When In2AlP2As (space group Cm, #8) is calculated with r2SCAN50+SOC, the calculated width of the largest electronic gap close to E_F is 3.853 eV and the calculated gap between the highest occupied and lowest unoccupied levels is 3.853 eV.
When a neutral silicon-on-titanium antisite defect in TiSi4C5 (space group Imm2, #44) (50-atom host supercell) is calculated with DD-PBE0, the calculated width of the largest electronic gap close to E_F is 2.041 eV and the calculated gap between the highest occupied and lowest unoccupied levels is 2.041 eV.
When ordered Cd0.75Zn0.25O (space group Cmmm, #65) is calculated with r2SCAN0, the calculated width of the largest electronic gap close to E_F is 2.001 eV and the calculated gap between the highest occupied and lowest unoccupied levels is 2.001 eV. In experiments on Cd0.75Zn0.25O (alloy, Fm-3m), the optical gap is 2.8 eV.
When nitrogen at the phosphorus position (site 1 of 2) in SrV2P4O14 (space group P-1, #2) (on 1 of 8 sublattice sites) is calculated with hybrid DFT (HSE06) (remark: doubtful), the calculated width of the largest electronic gap close to E_F is 1.829 eV.
When aluminum at the lead position (site 1 of 4) in Pb7S5Se2 (space group P-1, #2) (on 1 of 14 sublattice sites) is calculated with hybrid DFT (HSE06), the calculated width of the largest electronic gap close to E_F is 1.081 eV and the calculated gap between the highest occupied and lowest unoccupied levels is 0.000 eV.
When Na2SrSnCl6 (space group R3, #146) is calculated with hybrid DFT (HSE06), the calculated width of the largest electronic gap close to E_F is 4.717 eV and the calculated gap between the highest occupied and lowest unoccupied levels is 4.717 eV.
We ran hybrid DFT (HSE06) on MgCd5S4Te2 (space group Cm, #8) and found that its calculated width of the largest electronic gap close to E_F is 1.664 eV and its calculated gap between the highest occupied and lowest unoccupied levels is 1.664 eV.
We ran hybrid DFT (HSE06) on Sb substituting for Bi in Bi2CuO4 (space group P4/ncc) (1 in 8) (remark: not the ground state) and found that its calculated width of the largest electronic gap close to E_F is 2.468 eV, its calculated gap between the highest occupied and lowest unoccupied levels is 2.468 eV, its net spin magnetic moment per cell is 4 Bohr magnetons and its largest on-site spin moment is 0.715 Bohr magnetons. In experiments on undoped Bi2CuO4 (P4/ncc), the band gap is 1.7 eV.
We ran N12-SX on GaSe (gallium selenide) (space group P-6m2, #187) and found that its calculated width of the largest electronic gap close to E_F is 1.907 eV and its calculated gap between the highest occupied and lowest unoccupied levels is 1.907 eV. Experimentally, it has a band gap of 2.0 eV (300 K).
We ran HSE06+D3(BJ) on oxygen at the nitrogen position (site 2 of 8) in Mg3ZnSi4N8 (space group P1, #1) (O doping level: 6.25%) and found that its calculated width of the largest electronic gap close to E_F is 3.233 eV, its calculated gap between the highest occupied and lowest unoccupied levels is 0.784 eV, its net spin magnetic moment per cell is 0.998 Bohr magnetons and its largest on-site spin moment is 0.225 Bohr magnetons.
When S substituting for O (site 1 of 3) in CaSeO4 (space group Cmce) (1 in 16) is calculated with hybrid DFT (HSE06), the calculated width of the largest electronic gap close to E_F is 4.415 eV and the calculated gap between the highest occupied and lowest unoccupied levels is 4.415 eV.
When a neutral manganese-on-germanium antisite defect in CaMnGe2O7 (space group C2, #5) (33-atom host supercell) is calculated with hybrid DFT (HSE06), the calculated width of the largest electronic gap close to E_F is 2.200 eV, the calculated gap between the highest occupied and lowest unoccupied levels is 2.200 eV, the net spin magnetic moment per cell is 12 Bohr magnetons and the largest on-site spin moment is 2.814 Bohr magnetons.
When vanadium at the tungsten position in Pb2CoWO6 (lead cobalt tungstate) (space group C2/m, #12) (on 1 of 4 sublattice sites) is calculated with hybrid DFT (HSE06) (remark: not the ground state), the calculated width of the largest electronic gap close to E_F is 1.596 eV, the calculated gap between the highest occupied and lowest unoccupied levels is 0.000 eV, the net spin magnetic moment per cell is 13 Bohr magnetons and the largest on-site spin moment is 2.857 Bohr magnetons.
We ran DFT (r2SCAN) on tungsten at the tantalum position in GaTaO4 (gallium tantalate) (space group I4_1md, #109) (on 1 of 8 sublattice sites) and found that its calculated width of the largest electronic gap close to E_F is 1.909 eV and its calculated gap between the highest occupied and lowest unoccupied levels is 0.808 eV. Experimentally, undoped GaTaO4 (P2/c) has a band gap of 4.61 eV (powder, diffuse reflectance).
We ran hybrid DFT (HSE06) on Ba3SrNb2O9 (space group P-3m1) and found that its calculated width of the largest electronic gap close to E_F is 4.552 eV and its calculated gap between the highest occupied and lowest unoccupied levels is 4.552 eV.
When a neutral He interstitial in LiSrCuF6 (space group P312) (27-atom cell) is calculated with r2SCAN+rVV10, the calculated width of the largest electronic gap close to E_F is 5.234 eV and the calculated gap between the highest occupied and lowest unoccupied levels is 2.099 eV.
We ran hybrid DFT (HSE06) on carbon at the silicon position (site 1 of 4) in SiO2 (silica) (space group C2, #5) (C doping level: 12.5%) and found that its calculated width of the largest electronic gap close to E_F is 7.756 eV and its calculated gap between the highest occupied and lowest unoccupied levels is 7.756 eV. Measurements on undoped SiO2 (phase not stated) find a band gap of 9.0 eV (indirect).
We ran DFT (PBEsol) on Ga6NP5 (space group C222, #21) and found that its calculated width of the largest electronic gap close to E_F is 0.765 eV and its calculated gap between the highest occupied and lowest unoccupied levels is 0.765 eV.
When PdSe6Br2 (space group P-1, #2) is calculated with DD-r2SCANH, the calculated width of the largest electronic gap close to E_F is 1.732 eV and the calculated gap between the highest occupied and lowest unoccupied levels is 1.732 eV.
When InAl3P2As2 (space group P3m1, #156) is calculated with PBEsol0, the calculated width of the largest electronic gap close to E_F is 2.897 eV and the calculated gap between the highest occupied and lowest unoccupied levels is 2.897 eV.
We ran r2SCAN+D4 on Te substituting for Se in Th2N2Se (space group P-3m1) (1 in 6) and found that its calculated width of the largest electronic gap close to E_F is 1.662 eV and its calculated gap between the highest occupied and lowest unoccupied levels is 1.662 eV.
When chlorine at the fluorine position (3-fold site) in NiF4 (nickel tetrafluoride) (space group P-1, #2) (on 1 of 28 sublattice sites) is calculated with hybrid DFT (HSE06), the calculated width of the largest electronic gap close to E_F is 5.157 eV, the calculated gap between the highest occupied and lowest unoccupied levels is 5.157 eV, the net spin magnetic moment per cell is 14 Bohr magnetons and the largest on-site spin moment is 1.792 Bohr magnetons.
We ran HSE06+D3(BJ) on In7GaTe2Se6 (space group Pm, #6) and found that its calculated width of the largest electronic gap close to E_F is 0.913 eV and its calculated gap between the highest occupied and lowest unoccupied levels is 0.913 eV.
When rhenium at the magnesium position in chalcopyrite magnesium silicon phosphide (Re doping level: 6.25%) is calculated with DFT (r2SCAN), the calculated width of the largest electronic gap close to E_F is 0.503 eV and the calculated gap between the highest occupied and lowest unoccupied levels is 0.000 eV. Experiment gives undoped MgSiP2 (chalcopyrite, I-42d) a band gap of 2.34 eV (UV-vis-NIR transmittance).